Computed values

* bismuth telluride (Bi2Te3) (space group Fmm2, orthorhombic): RPA@r²SCAN E_f -0.2 eV per atom; vs expt.: Bi2Te3 (R-3m): formation enthalpy -0.1642 eV/atom (powder, 298 K, EMF of concentration cells)
* BaP2O4H4 (space group Ccce, orthorhombic), [001] axis strained uniaxially by -0.5%: GW (G₀W₀@PBEsol) computed VBM–CBM gap 7.5 eV